Calculations on Hf2GeSiO8 (C2, monoclinic) with MACE-MPA-0 (machine-learned potential) (remark: without LO-TO splitting) yield a highest zone-center phonon frequency of 977 cm⁻¹.
Calculations on Na3Fe3PtO8 (R-3m, rhombohedral) with PET-OMat-S (machine-learned potential) (remark: not the ground state; without LO-TO splitting) yield a highest zone-center phonon frequency of 547 cm⁻¹.
Calculations on tetragonal copper(I) sulfide (ε_[110] = -0.5%, uniaxial) with GGA-PBEsol (remark: without LO-TO splitting) yield a highest zone-center phonon frequency of 342 cm⁻¹.
Calculations on Sn3SiO8 (R-3, rhombohedral) with GGA-PBEsol (remark: without LO-TO splitting) yield a highest zone-center phonon frequency of 708 cm⁻¹.
With PBEsol+D3(BJ)-ATM, we obtain for ZrTiO4 (zirconium titanate) (I-4m2, tetragonal) (+2% (001) biaxial strain) (remark: without LO-TO splitting) a highest zone-center phonon frequency of 623 cm⁻¹. Experimentally, unstrained ZrTiO4 (alloy, Pbcn) has a highest zone-centre phonon of 799 cm⁻¹ (Raman spectroscopy).
With MACE-MPA-0 (machine-learned potential), we obtain for PdAu6CuIn2 (P3m1, trigonal) (remark: without LO-TO splitting) a highest zone-center phonon frequency of 166 cm⁻¹.
With r²SCAN, we obtain for MnPd2Ge (Fm-3m, cubic) (keeping the MnCo2Ge lattice) (remark: without LO-TO splitting) a highest zone-center phonon frequency of 328 cm⁻¹.
With r²SCAN, we obtain for ScGaN2 (P3m1) (remark: without LO-TO splitting) a highest zone-center phonon frequency of 634 cm⁻¹.
Calculations on RbCaInP2 (P-4m2, tetragonal) (-2.4% (001) biaxial strain) with GGA-PBEsol (remark: without LO-TO splitting) yield a highest zone-center phonon frequency of 331 cm⁻¹.
With SevenNet-l3i5 (machine-learned potential), we obtain for Hf3Si3N8 (R3, rhombohedral) (remark: without LO-TO splitting) a highest zone-center phonon frequency of 851 cm⁻¹.
With GGA-PBE, we obtain for BAl7N8 (Pm) (remark: without LO-TO splitting) a highest zone-center phonon frequency of 937 cm⁻¹.
Calculations on hexagonal diamond silicon with PET-OMAD-S (machine-learned potential) (remark: without LO-TO splitting) yield a highest zone-center phonon frequency of 500 cm⁻¹. Measurements on it find a highest zone-centre phonon of 516 cm⁻¹ (4-layer polytype, powder, Raman at room temperature).
Calculations on LiNbCl6 (lithium hexachloroniobate) (R-3, rhombohedral) with SevenNet-l3i5 (machine-learned potential) (remark: without LO-TO splitting) yield a highest zone-center phonon frequency of 350 cm⁻¹.
With GGA-PBEsol, we obtain for m-hafnium oxide (remark: without LO-TO splitting) a highest zone-center phonon frequency of 768 cm⁻¹. In experiments on it, the highest zone-centre phonon is 773 cm⁻¹ (Raman scattering).
Calculations on CdHgS2 (P3m1, trigonal) with GGA-PBEsol (remark: without LO-TO splitting) yield a highest zone-center phonon frequency of 291 cm⁻¹.
Calculations on rock-salt ScN (Fm-3m) with PET-MAD-S 1.6 (machine-learned potential) (remark: without LO-TO splitting) yield a highest zone-center phonon frequency of 364 cm⁻¹. As measured, ScN (Fm-3m) has a highest zone-centre phonon of 340.7 cm⁻¹ (film, spectroscopic ellipsometry).
With WC, we obtain for fluorite calcium fluoride (-1% (001) biaxial strain) (remark: without LO-TO splitting) a highest zone-center phonon frequency of 329 cm⁻¹. Experiment gives unstrained CaF2 (fluorite, Fm-3m) a highest zone-centre phonon of 320 cm⁻¹ (Raman spectroscopy).
Calculations on Pb3ZnTe4 (R-3m) with MACE-MPA-0 (machine-learned potential) (remark: without LO-TO splitting) yield a highest zone-center phonon frequency of 127 cm⁻¹.
Calculations on BaSr2Sb2 (Cmc21) with PET-OMat-S (machine-learned potential) (remark: without LO-TO splitting) yield a highest zone-center phonon frequency of 152 cm⁻¹.
Calculations on Na2ZnGeO4 (Pmm2, orthorhombic) with GGA-PBEsol (remark: without LO-TO splitting) yield a highest zone-center phonon frequency of 612 cm⁻¹.
Calculations on Ga2CO (P3m1) with SevenNet-0 (machine-learned potential) (remark: without LO-TO splitting) yield a highest zone-center phonon frequency of 718 cm⁻¹.
Calculations on YInGa2O6 (P-3m1, trigonal) with GGA-PBEsol (remark: without LO-TO splitting) yield a highest zone-center phonon frequency of 677 cm⁻¹.
Calculations on CdZnSiO4 (Pmc21, orthorhombic) with CHGNet 0.3.0 (machine-learned potential) (remark: without LO-TO splitting) yield a highest zone-center phonon frequency of 715 cm⁻¹.
With r²SCAN, we obtain for hexagonal hafnium diboride (ε_[0001] = -3%, uniaxial) (remark: without LO-TO splitting) a highest zone-center phonon frequency of 785 cm⁻¹.